Simulation summary

Ca2TiSnO6 (Pmm2), at 16 GPa
functional: DFT (PBE)
calculated band gap: 2.6 eV

hexagonal close-packed osmium, at 6 GPa
functional: DFT (PBEsol)
calculated band gap: 0.0 eV
measured: Os (P63/mmc) at ambient pressure: band gap = 0 eV (a metal, no gap)

InGa3Te4 (P3m1), +3% biaxial strain in the (0001) plane
functional: hybrid DFT (HSE06)
remark: doubtful: the step to a band edge, which was taken from another method's bands, may not hold here
calculated band gap: 0.0 eV

ordered Si0.5Ge0.5 (Amm2), +2.4% biaxial strain in the (100) plane
functional: DFT (PBEsol)
calculated band gap: 0.0 eV
measured: Si0.5Ge0.5 (alloy, amorphous): optical gap = 1.43 eV (film, hydrogenated a-Si,Ge:H, about 50 at.% Ge, magnetron sputtered, Tauc plot)

Li2HfO3 (C2/m)
functional: GW (G0W0 from PBEsol)
calculated band gap: 6.2 eV

MoSSe, sheet
functional: hybrid DFT (HSE06)
calculated band gap: 2.2 eV

AgAu3O2 (R-3m), -1.5% biaxial strain in the (0001) plane
functional: TPSS
calculated band gap: 0.8 eV

ordered InSe0.5S0.5 (P-6m2)
functional: DFT-LDA
calculated band gap: 0.2 eV

Sr2TiZrO6 (P4/mmm)
functional: DFT (PBE)
calculated band gap: 2.4 eV

barium titanium sulfide (P3m1), on the lattice of BaHfS3
functional: optB88-vdW
calculated band gap: 0.7 eV
measured: unstrained BaTiS3 (quasi-1D hexagonal, P63cm): band gap = 0.35 eV (polarised infrared transmission)

ScBiMn2O6 (R3), +3.6% uniaxial strain along [0001]
functional: PBE0
calculated band gap: 1.5 eV

wurtzite indium phosphide (P63mc), +1.2% uniaxial strain along [0001]
functional: PW91
calculated band gap: 0.6 eV
measured: InP (P63mc): band gap = 1.42 eV (nanostructure, 300 K, photoluminescence)

BiRu2AsO6 (R3), at 6 GPa
functional: rVV10
calculated band gap: 0.0 eV

Si2GeSn (P3m1)
functional: LAK
remark: doubtful: so small a gap may close between the k-points
calculated band gap: 0.0 eV

ordered WSe0.25Te1.75 (P3m1), +1% biaxial strain in the (0001) plane
functional: HSE06@PBE
calculated band gap: 1.0 eV

marcasite FeS2 (Pnnm), +1% biaxial strain in the (001) plane
functional: hybrid DFT (HSE06)
calculated band gap: 2.0 eV

ScSr2TaO6 (Pmm2), +1.5% uniaxial strain along [100], other dimensions held
functional: PBE+rVV10L
calculated band gap: 1.5 eV

MoSO6 (Pmn21)
functional: hybrid DFT (HSE06)
remark: doubtful: so small a gap may close between the k-points
calculated band gap: 0.1 eV

ordered W0.25Mo0.75 (P2/m), +1.5% uniaxial strain along [100]
functional: DFT (PBE)
calculated band gap: 0.0 eV

Mg3Cd3Cu2O8 (Pmm2)
functional: DFT (r2SCAN)
calculated band gap: 0.0 eV

BaSrHf2O6 (P4/mmm), +1.2% shear strain between [110] and [001]
functional: DFT (r2SCAN)
calculated band gap: 4.2 eV

Sc3C2F (P-3m1), P3m1 order with 33% unlike pairs
functional: DFT (r2SCAN)
calculated band gap: 0.7 eV

Li4Ag2ZnSn (R3m)
functional: PW91
calculated band gap: 0.0 eV

hexagonal cadmium telluride
functional: HSE06@PBE
calculated band gap: 1.5 eV
measured: CdTe (P63mc): band gap = 1.47 eV (film, UV-Vis absorption)